First-principles data

At the DFT (PBEsol) level, Cu6InBi in Pmm2, no. 25 (+2.4% biaxial strain in the (001) plane) shows a DOS within ~0.2 eV of EF of 0.301 states/eV per atom.

At the DFT (PBE) level, Ru2FePb in Fm-3m, no. 225 (remark: doubtful) shows a DOS within ~0.2 eV of EF of 0.548 states/eV per atom and a spin polarisation near the Fermi level of 46.81 %.

At the DFT (PBEsol) level, fcc Co shows a DOS within ~0.2 eV of EF of 1.148 states/eV per atom, an average electron speed at the Fermi level of 3.727 10⁵ m/s, a spin polarisation near the Fermi level of -73.55 %, a polycrystalline shear modulus in the Voigt-Reuss-Hill approximation of 118.2 GPa, a Young's modulus (Voigt–Reuss–Hill average) of 306.0 GPa and an elastic stiffness c11 of 341.8 GPa. Measurements on it find a Young's modulus of 199.7 GPa (β (fcc), 298 K) and a C11 of 225 GPa (298 K). Measurements on Co (P63/mmc) find a shear modulus of 75 GPa.

According to DFT (PBE), ZrTiSi2 in P2_1/m, no. 11 (-4.5% biaxial strain in the (100) plane, other dimensions held) has a DOS within ~0.2 eV of EF of 0.291 states/eV per atom.

At the DFT (PBE) level, PtGa2 in P4/mmm, no. 123 shows a ρ of 10.50 g/cc, a mean NN distance of 2.551 Å, a unit-cell parameter a of 3.076 Å, a unit-cell parameter c of 5.593 Å and an average nearest-neighbor distance at the 12-coordinate Pt site of 2.806 Å.

At the PBEsol+D3(BJ) level, Al3GaAs4 in P-43m (+3% biaxial strain in the (111) plane) (remark: doubtful: it includes the strain energy of another functional's geometry) shows a strain energy per atom of 45.82 meV atom⁻¹.

According to r²SCAN+D3(BJ), HgZnBiI in P3m1, no. 156 has a calculated band gap of 0.00 eV.

At the B3LYP level, CdCl2-type CoCl2 shows a largest local magnetic moment (spin contribution) of 2.646 μ_B. Measurements on it find an ordered moment of 3.1 μB (rhombohedral, for Co, neutron diffraction).

According to DFT (r2SCAN), a two-dimensional crystal of SnSe (remark: doubtful) has an electron affinity of 3.90 eV.

At the DFT (PBEsol) level, A15 Mo3Si in Pm-3n, no. 223 (+4.5% shear strain between [110] and [001]) shows a strain energy per atom of 10.93 meV atom⁻¹ and a shear stress of 5.387 GPa.

According to HSE06@PBE, NaLiY2S4 in Cm, no. 8 has a calculated Eg^dir of 2.944 eV.

According to DFT (r2SCAN), Ga3AlAs4 in P3m1, no. 156 has a mean atomic volume of 22.8 Å3/atom.